We ran PBE+D3(BJ) on GaCuBr4 [#12] (uniaxial strain ∥ [010]: +1%, transverse dimensions constant) and found that its average distance from each atom to its closest neighbor is 2.555 Å, its shortest center-to-vertex distance in the Cu coordination polyhedron is 2.623 Å and its maximum distance from Cu to its first-shell neighbors is 2.658 Å. We ran LDA on WMoS3Se [P3m1] (at 3 GPa) and found that its calculated E_gap is 0.48 eV. We ran r²SCAN on B3P2As [#119] (+0.5% strain applied along the [100] axis) and found that its c is 13.84 Å, its mass per unit volume is 3.795 g/cc, its average distance from each atom to its closest neighbor is 1.988 Å, its shortest center-to-vertex distance in the As coordination polyhedron is 2.044 Å, its maximum distance from As to its first-shell neighbors is 2.048 Å and its average transverse strain is -0.056 %. We ran LDA on SrHfMn2Ga10 [Pmmm] and found that its average volume per atom is 16.5 Å³/atom. We ran PBEsol on orthorhombic WP2 (+2.25% [100]/[010] shear strain) and found that its average distance from each atom to its closest neighbor is 2.260 Å, its shortest center-to-vertex distance in the P coordination polyhedron is 2.160 Å and its maximum distance from P to its first-shell neighbors is 2.160 Å. When Ti2HfSiO8 [#12] is calculated with PBE, the average volume per atom is 10.4 Å³/atom. When Zr2CN [Imma] is calculated with LDA (remark: doubtful: it includes the strain energy of another functional's geometry), the energy difference ΔE with respect to the R-3m ordered configuration is -1.951 meV atom⁻¹. When TiTaAlC [P-3m1] is calculated with PBEsol, the density of states within about 0.2 eV of the Fermi energy is 0.272 states/eV per atom. We ran LDA on CoFeC2O6 [#148] ((0001) biaxial strain, ε = -1.6%) and found that its strain along the (0001) plane normal is 2.161 %. When Al3GaZn2O8 [#8] ((100) biaxial strain, ε = +1.6%) is calculated with PBEsol, the strain energy per atom is 5.753 meV atom⁻¹ and the mean in-plane stress (negative in compression) is 5.859 GPa. When Hf2PbBaO6 [#123] (+5.4% [100]/[001] shear strain) is calculated with r²SCAN, the calculated E_gap is 3.78 eV. When Sr2HfRuO6 [P4/mbm] (-1% biaxial strain in the (001) plane) is calculated with PET-MAD-S 1.6 (machine-learned potential), the strain energy per atom is 2.721 meV atom⁻¹ and the mean in-plane stress (negative in compression) is -3.438 GPa. We ran MACE-MPA-0 (machine-learned potential) on ThCr2Si2-type Ni2BaAs2 (+3% strain applied along the [001] axis) and found that its strain energy per atom is 1.716 meV atom⁻¹ and its axial stress under uniaxial loading (tensile positive) is 0.830 GPa. We ran r²SCAN on SnGe3 [#156] (remark: doubtful) and found that its density of states within about 0.2 eV of the Fermi energy is 0.046 states/eV per atom. We ran LDA on TlIn [P4/mmm] and found that its average volume per atom is 26.2 Å³/atom. When CaPbO3 [I4/mcm] is calculated with r²SCAN (remark: doubtful), the orientationally averaged effective hole mass (harmonic average) is 0.953 mₑ. When wurtzite AlAs [#186] is calculated with PBEsol, the stiffness matrix element C33 is 146.8 GPa, the stiffness matrix element C44 is 30.95 GPa, the Poisson's ratio (Voigt–Reuss–Hill average) is 0.277, the empirically estimated Vickers hardness is 5.738 GPa, the longitudinal sound velocity v_l (polycrystalline) is 5.772 km/s and the polycrystalline transverse sound velocity is 3.208 km/s. Experimentally, AlAs (F-43m) has a microindentation hardness of 4.8 GPa and a longitudinal speed of sound of 5.7 km/s (approximate, derived from GaAs/AlAs superlattice line frequencies with elastic model, along growth axis, Raman folded acoustic phonons). Experimentally, AlAs (zincblende, F-43m) has a Poisson's ratio of 0.26. When SnCuAuAg [#156] ((0001) biaxial strain, ε = -2%) is calculated with PBEsol, the density of states within about 0.2 eV of the Fermi energy is 0.407 states/eV per atom, the average v_F is 9.145 10⁵ m/s and the mean in-plane stress (negative in compression) is -2.284 GPa. When Hg2Pr [#191] is calculated with r²SCAN (remark: not the ground state; doubtful), the density of states within about 0.2 eV of the Fermi energy is 1.311 states/eV per atom, the average v_F is 2.303 10⁵ m/s and the spin polarization around the Fermi energy is 67.33 %. We ran PBE on LaAl2B [P6222] and found that its density of states within about 0.4 eV of the Fermi energy is 0.483 states/eV per atom. When marcasite-type RuSb2 is calculated with HSE06, the calculated E_gap is 0.57 eV. Experiment gives RuSb2 (Pnnm) a band gap of 0.3 eV (powder, 300 K, thermal activation of conductivity). We ran PBE on TiMo3 [#223] (remark: doubtful) and found that its density of states within about 0.2 eV of the Fermi energy is 1.065 states/eV per atom. When AlGa2ScO6 [#146] ((0001) biaxial strain, ε = +3%) is calculated with PBE, the unit-cell parameter a is 5.224 Å, the c is 13.43 Å, the mass per unit volume is 4.824 g/cc, the average distance from each atom to its closest neighbor is 1.972 Å, the shortest center-to-vertex distance in the Ga coordination polyhedron is 1.991 Å and the maximum distance from Ga to its first-shell neighbors is 2.159 Å. We ran PBE on In4AuPt [#166] (remark: without LO-TO splitting) and found that its top zone-centre optical mode is 134 cm-1. When Sn3Pb2CaO9 [#99] is calculated with MACE-MPA-0+D3(BJ) (machine-learned potential), the ΔH_f is -1.88 eV per atom. When InAlLa2GeSi [#44] (uniaxial strain ∥ [100]: +1.5%, transverse dimensions constant) is calculated with PET-OMat-S (machine-learned potential), the strain energy per atom is 1.612 meV atom⁻¹ and the axial stress under uniaxial loading (tensile positive) is 1.364 GPa. We ran LDA on GeSiO4 [#5] ((001) biaxial strain, ε = +1.6%) and found that its strain energy per atom is 1.011 meV atom⁻¹ and its mean in-plane stress (negative in compression) is 0.979 GPa. We ran PET-MAD-S 1.6 (machine-learned potential) on Ga6InAlSb8 [#216] (P = 2 GPa) and found that its average volume per atom is 28.6 Å³/atom. When LaCu2Sn2 [P4/nmm] (+4.5% uniaxial strain along [001]) is calculated with r²SCAN, the unit-cell parameter a is 4.427 Å, the c is 11.12 Å, the mass per unit volume is 7.670 g/cc, the average distance from each atom to its closest neighbor is 2.782 Å, the shortest center-to-vertex distance in the La coordination polyhedron is 3.375 Å and the maximum distance from La to its first-shell neighbors is 3.643 Å. In the lab, unstrained LaCu2Sn2 (P4/nmm) shows a = 4.464, c = 10.509 Å (diffraction). When a two-dimensional crystal of Ti2Se3S (under an in-plane biaxial strain of +3%) is calculated with PBE+rVV10L, the E_vac − E_CBM is 5.70 eV. We ran PET-OMat-S (machine-learned potential) on Al2NiNb [#119] and found that its ΔH_f is -0.28 eV per atom. When GaIn3N4 [#6] is calculated with PBEsol, the average volume per atom is 14.4 Å³/atom.